Computed values

DFT-HSE06 predicts that the Mo-Co-Sn compound Mo3Co4Sn2 [P-3m1, No. 164] has a density of states within about 0.2 eV of the Fermi level of 0.379 states/eV per atom, a spin polarisation near the Fermi level of 32.15 % and a largest spin moment on one atom of 1.858 μB.
DFT (LDA) predicts that cobalt boride (Co2B) [I4/mcm, No. 140] ((001) biaxial strain, ε = +1.2%) has a density of states within about 0.2 eV of the Fermi level of 1.147 states/eV per atom, a spin polarisation near the Fermi level of -46.99 %, a largest spin moment on one atom of 0.781 μB, a magnetocrystalline anisotropy (positive for an easy axis) of -0.028 meV/atom, a magnetocrystalline anisotropy per volume (positive for an easy axis) of -0.544 MJ/m³ and an orbital moment of the most magnetic element of 0.027 μB. In the lab, unstrained Co2B (I4/mcm) shows an ordered moment of 0.81 μB (single crystal, for Co, magnetometry).
MN15-L predicts that δ-WC (uniaxially strained by +2.4% along [1-100], zero transverse strain) has a density of states within about 0.2 eV of the Fermi level of 0.135 states/eV per atom.
DFT-r2SCAN predicts that gold copper gallium sulfide (AuCu2GaS4) [I-42m, No. 121] ((001) biaxial strain, ε = -1%) has a density of states within about 0.2 eV of the Fermi level of 0.644 states/eV per atom, an energy relative to the unstrained cell of 0.691 meV/atom and a mean in-plane stress, positive in tension of -0.653 GPa.